{"formula": "MoB", "sg": "I41/amd", "xc": "r2SCAN meta-GGA", "bulk modulus K [GPa]": 326, "lab value": "bulk modulus 311 GPa (powder, angle-dispersive X-ray diffraction in a diamond anvil cell)"}
{"formula": "Ta5B12", "sg": "R-3m", "xc": "r2SCAN meta-GGA", "bulk modulus K [GPa]": 291}
{"formula": "K6O", "sg": "I4/mmm", "case": "(110) surface", "xc": "r2SCAN meta-GGA", "WF [eV]": 2.15}
{"formula": "Cs2TiSnW2O8(AsO4)2", "sg": "Pm, no. 6", "xc": "r2SCAN meta-GGA", "optical dielectric constant calculated with r2SCAN": 2.98}
{"formula": "FeCoGe2", "sg": "P21, no. 4", "case": "(2 0 1) facet", "xc": "r2SCAN meta-GGA", "WF [eV]": 4.72}
{"formula": "InAl3As4", "sg": "I-42m", "xc": "r²SCAN+rVV10", "heat of formation [eV per atom]": -0.54}
{"formula": "2H-tungsten ditelluride", "case": "temperature: 600, bands: hse06, carriers: electrons, doping: 19", "xc": "strained cells' levels (r²SCAN, without spin-orbit coupling)", "CBM deformation potential E_def [eV]": 2.1}
{"formula": "Ca2Mg2Zn15", "sg": "R-3m, no. 166", "xc": "r2SCAN meta-GGA", "density [g/cm3]": 5.90, "signed distance to the hull of all other phases (positive above) [meV/atom]": 29, "atomization energy per atom [eV per atom]": 1.76, "N(EF) [per eV per atom]": 0.33}
{"formula": "CuBi", "sg": "Pmma, no. 51", "xc": "r²SCAN+rVV10", "modulus of elasticity in shear [GPa]": 15, "Young's modulus of elasticity [GPa]": 40}
{"formula": "BaB2C16", "sg": "Cmmm, no. 65", "case": "(0 0 1) facet", "xc": "r2SCAN meta-GGA", "specific surface energy [J/m^2]": 0.36}
{"formula": "ZnNi3O4", "sg": "Pm-3m, no. 221", "case": "temperature: 300", "xc": "Boltzmann equation in r²SCAN+U", "remark": "without scattering by spins", "isotropically averaged lattice contribution to the thermal conductivity at 300 K (DFT+U, r2SCAN functional) [W/(m·K)]": 28.8, "minimum over directions of the lattice thermal conductivity κl at 300 K from Boltzmann transport using r2SCAN with a Hubbard U correction [W/(m·K)]": 28.77, "κL,max/κL,min at 300 K from the r²SCAN+U phonon BTE": 1.00}
{"formula": "Cs3Bi2NbV2O12", "sg": "Cc, no. 9", "xc": "G0W0 with spin-orbit coupling", "computed Eg [eV]": 4.99}